DFT results

When hexagonal Y$_{3}$Rh$_{2}$Au$_{3}$ in P$\bar{6}$2m is calculated with PBEsol, the atomic volume is 20.1 A^3/atom. We ran r2SCAN on orthorhombic ordered Pt$_{2}$Al$_{0.5}$Ga$_{0.5}$ in Pmc2$_{1}$ and found that its atomic volume is 14.8 A^3/atom. When Pd5Ag in Cmmm is calculated with EAM (force field), the atomic volume is 15.0 A^3/atom. When orthorhombic Y$_{3}$Ir in Pnma is calculated with PBEsol, the atomic volume is 26.0 A^3/atom. We ran mBEEF on cubic ordered Cd$_{0.25}$Hg$_{0.75}$S in P$\bar{4}$3m and found that its atomic volume is 26.1 A^3/atom. We ran HSE06 on tetragonal Ag$_{2}$AuVSe$_{4}$ in P$\bar{4}$2m (remark: doubtful: two programs disagree under PBEsol) and found that its atomic volume is 29.5 A^3/atom. We ran GFN1-xTB (tight binding) on BeAg2Cl4 in I-42m and found that its atomic volume is 26.8 A^3/atom. We ran PBEsol on triclinic Ga$_{4}$Al$_{2}$PBi$_{3}$Sb$_{2}$ in P1 and found that its atomic volume is 28.5 A^3/atom. When hexagonal Ca$_{2}$AgAuAs$_{2}$ in P$\bar{6}$m2 is calculated with PET-MAD-S 1.6 (machine-learned potential), the atomic volume is 22.4 A^3/atom. We ran PBEsol on Ga3Al2PAs4 in Cm and found that its atomic volume is 22.2 A^3/atom. We ran SevenNet-0 (machine-learned potential) on tetragonal Ti$_{5}$Fe$_{4}$Rh in P4/mmm and found that its atomic volume is 13.4 A^3/atom. We ran OFR2 on InAu3 in Fm-3m and found that its atomic volume is 18.1 A^3/atom. Measurements on InAu3 (Pmmn) find a volume of 17.98 Å³/atom (diffraction).